DFT-r2SCAN run on TiSe2 (Pbcn), -2.4% biaxial strain in the (001) plane, other dimensions held finished: frequency of the lowest Γ-point optical mode (negative values denote imaginary frequencies) = 74.72 cm^-1
DFT-PBEsol run on CrRe3Fe2Al2 (Fmmm) finished: bulk elastic modulus = 274 GPa
WC run on Fe3Ge (Fm-3m), +3% biaxial strain in the (110) plane, other dimensions held finished: density of states within about 0.2 eV of the Fermi energy = 0.910 states/eV per atom, ⟨vF⟩ = 3.140 10⁵ m/s, electron spin polarization in an energy window around EF = -29.27 %, max. atomic spin moment ms = 2.575 Bohr magnetons; vs experiment: unstrained Fe3Ge (Pm-3m): ordered moment = 2.2 μB (for Fe, by magnetisation measurements)
DFT-PBEsol run on ordered Cd0.75Hg0.25Pt (I4/mmm), on the lattice of Cd3Pt4Zn finished: density of states within about 0.2 eV of the Fermi energy = 0.237 states/eV per atom
PET-OMat-S (machine-learned potential) run on W2MoGeC4 (P3m1) finished: frequency of the lowest Γ-point optical mode (negative values denote imaginary frequencies) = 40.37 cm^-1
PET-OMat-S (machine-learned potential) run on KNaLiAs (R3m) finished: bulk elastic modulus = 15 GPa
PET-OMat-S (machine-learned potential) run on Sr2MgBi2 (Cmc21) finished: bulk elastic modulus = 26 GPa
SCAN+rVV10 run on BaZnOSe (P63mc) finished: directionally averaged hole effective mass (harmonic mean) = 0.446 m₀
DFT-HSE06 run on chalcopyrite AgInSe2 (I-42d), +1.5% biaxial strain in the (110) plane, other dimensions held (remark: without LO-TO splitting) finished: highest-frequency Γ mode without LO–TO splitting = 200 cm^-1; vs experiment: unstrained AgInSe2 (I-42d): highest zone-centre phonon = 219 cm⁻¹ (single crystal, polarised far-infrared reflectivity at room temperature)
DFT-r2SCAN run on ZnSnO3 (Pnma) finished: V/N = 11.0 Å³/atom
DFT-PBEsol run on TiSn (P63/mmc) finished: density of states within about 0.2 eV of the Fermi energy = 0.731 states/eV per atom, ⟨vF⟩ = 2.716 10⁵ m/s
PET-OMAD-S (machine-learned potential) run on NaCl-type MgSe, at 6 GPa finished: V/N = 18.7 Å³/atom
DFT-HSE06 run on ordered NaLiS0.5Se0.5 (P4mm) finished: calculated Eg = 3.73 eV
r2SCAN+D3(BJ) run on TiPt2S6 (C2/m) finished: V/N = 19.6 Å³/atom
MACE-MPA-0+D3(BJ) (machine-learned potential) run on Bi3AsTe6 (R3m) (remark: without LO-TO splitting) finished: highest-frequency Γ mode without LO–TO splitting = 174 cm^-1
rVV10 run on MAX-phase Nb2GeC finished: V/N = 14.8 Å³/atom
WC run on ordered Ga0.6Al0.4P0.2As0.8 (R3m) finished: directionally averaged hole effective mass (harmonic mean) = 0.164 m₀
DFT-r2SCAN run on TaWSe3S (Pm), -1.5% biaxial strain in the (001) plane finished: density of states within about 0.2 eV of the Fermi energy = 0.502 states/eV per atom
DFT-PBEsol run on ScAgS2 (P3m1) finished: V/N = 20.1 Å³/atom
DFT (LDA) run on AgIrS2 (P-3m1) (remark: doubtful: it includes the strain energy of another functional's geometry) finished: formation energy = -0.25 eV per atom
DFT-r2SCAN run on Pd3Zn (Pmmm) (remark: doubtful: the average over energy may be far from the value at the Fermi level itself, and can even change the other way) finished: density of states within about 0.2 eV of the Fermi energy = 0.867 states/eV per atom
SCAN+rVV10 run on ordered Ba0.5Sr0.25Ca0.25Se (Cmmm) finished: formation energy = -2.27 eV per atom
PET-MAD-S 1.6 (machine-learned potential) run on AlInPBi (Pmm2) finished: bulk elastic modulus = 54 GPa
DFT-HSE06 run on Sc2NiPd (P4/mmm) finished: V/N = 16.9 Å³/atom
DFT-PBEsol run on Ca2RhCuGa (Imm2), at 0.5 GPa finished: V/N = 19.9 Å³/atom
DFT-r2SCAN run on BaAuZnIn (R3m) finished: phonon contribution to the basal-plane electrical resistivity at room temperature = 48.41 μΩ cm, phonon-limited resistivity along the c axis at room temperature = 158.5 μΩ cm, EPC constant λ = 1.026, electron mean free path at room temperature = 3.647 nm
PET-MAD-S 1.6 (machine-learned potential) run on SrO2 (Cmcm), +2.25% uniaxial strain along [001], other dimensions held (remark: doubtful: it relaxed to a cell whose proportions differ from the given one's by over 8%) finished: E_strained − E_unstrained = 4.873 meV atom⁻¹, σ (uniaxial, tension positive) = 3.952 GPa
r2SCAN+D3(BJ) run on vacancy-ordered double perovskite Rb2SnCl6 (Fm-3m), +1% uniaxial strain along [001] (remark: without LO-TO splitting) finished: highest-frequency Γ mode without LO–TO splitting = 313 cm^-1; vs experiment: Rb2SnCl6 (Fm-3m): highest zone-centre phonon = 318 cm⁻¹ (at room temperature, by Raman spectroscopy, on small crystals)
LAK run on MgGaAlSeS2Te (P1) finished: formation energy = -1.04 eV per atom
DFT-r2SCAN run on MgGeP2 (I-42d), +0.8% uniaxial strain along [001] finished: mean transverse strain ε_trans = -0.284 %
DD-r2SCANH run on CaHSCl (P63mc) finished: calculated Eg = 7.00 eV
DFT-r2SCAN run on Ta2Nb3WC4 (Pm) finished: bulk elastic modulus = 281 GPa